DFT results

| Crystal | Space group | System | measured | Method | V/N [Å³ per atom] |
|---|---|---|---|---|---|
| monoclinic Mg$_3$NiTi$_5$N$_9$ | C2/m, monoclinic | - | - | r2SCAN | 10.1 |
| tetragonal Ag$_2$Zn$_2$O$_3$(O$_2$) | P$\bar{4}$m2, tetragonal | - | - | r2SCAN | 13.5 |
| trigonal Sr$_3$NiPt$_5$ | P$\bar{3}$m1, trigonal | - | - | r2SCAN | 19.3 |
| cubic ZrAuAl | F$\bar{4}$3m, cubic | - | - | r2SCAN | 20.8 |
| triclinic Pr$_2$Cd$_6$O$_8$(O$_2$) | P$\bar{1}$, triclinic | - | - | r2SCAN | 14.2 |
| tetragonal tungsten bronze Sr$_3$Nb$_5$O$_{15}$ | - | - | - | r2SCAN | 13.3 |
| hexagonal Mn$_2$B$_5$ | P6$_3$/mmc, hexagonal | - | - | PBEsol | 7.3 |
| monoclinic Cu$_2$Hf$_2$O$_5$ | P2$_1$/c, monoclinic | - | - | r2SCAN | 13.3 |
| orthorhombic AlB | Cmcm, orthorhombic | - | - | r2SCAN | 9.9 |
| monoclinic Sr$_2$Ti$_2$AsF$_5$ | P2$_1$, monoclinic | - | - | r2SCAN+U | 16.1 |
| nevskite (BiSe) | P-3m1 | - | BiSe (Fm-3m): volume 26.87 Å³/atom (diffraction) | r2SCAN+rVV10 | 30.1 |
| orthorhombic ZrTa$_2$B$_4$ | Immm, orthorhombic | non-spin-polarized | - | r2SCAN | 10.8 |
| monoclinic FePtInO$_5$ | Cc, monoclinic | - | - | r2SCAN+U | 11.1 |
| Tl2Cd3Te4 | P-4m2 | - | - | r2SCAN+rVV10 | 34.3 |
| orthorhombic water (H$_2$O) | Cmc2$_1$, orthorhombic | - | volume 10.72 Å³/atom (diffraction) | HSE06+D3 | 10.0 |
| tetragonal TiW$_2$Ni | P4/nmm, tetragonal | - | - | r2SCAN | 14.6 |